Simulation summary

According to r2SCAN, Ga3AlN4 in I-42m ((001) plane strained biaxially by +1.2%) has a volume per atom of 11.3 Å³/atom.

According to optB88-vdW, fluorite-type SrCl2 has a volume per atom of 28.5 Å³/atom. Experiment gives SrCl2 (Fm-3m) a volume of 28.30 Å³/atom (diffraction).

According to PBEsol, TaGeSe2 in P-6m2 has a volume per atom of 21.4 Å³/atom.

According to r2SCAN, Ba2PdLi in R3m has a volume per atom of 38.8 Å³/atom.

According to r2SCAN, LaYV2O8 in I-4m2 (at 3 GPa) has a volume per atom of 13.9 Å³/atom.

According to r2SCAN, Nb6RuAlC4 in P-6m2 has a volume per atom of 13.3 Å³/atom.

According to LDA, Ge2Sn in P4/nmm has a volume per atom of 21.1 Å³/atom.

At the HISS level, Zr2TaNbGe2 in Immm ((001) plane strained biaxially by +1.5%) shows a volume per atom of 18.8 Å³/atom.

At the r2SCAN level, Ca2HFCl2 in P-4m2 shows a volume per atom of 16.9 Å³/atom.

According to MS-PBEl, Mg3Ta2NbPt6 in Cmmm has a volume per atom of 15.7 Å³/atom.

At the r2SCAN+rVV10 level, ZrCo2P2 in I4/mmm shows a volume per atom of 12.6 Å³/atom.

According to SOGGA, ZrMo2CN2 in Imm2 has a volume per atom of 10.7 Å³/atom.

At the MACE-MPA-0 (machine-learned potential) level, Ta3Nb3Pt2 in Pmm2 shows a volume per atom of 17.3 Å³/atom.

According to HSE06, Hg4MnSe2Te3 in Imm2 (remark: not the ground state) has a volume per atom of 32.4 Å³/atom.

According to PET-OMat-S (machine-learned potential), Be4Se3O in P-43m (under uniaxial strain of +1% in the [110] direction) has a volume per atom of 14.4 Å³/atom.

According to r2SCAN, CaMnF6 in R-3 ((0001) plane strained biaxially by +1%) has a volume per atom of 14.0 Å³/atom.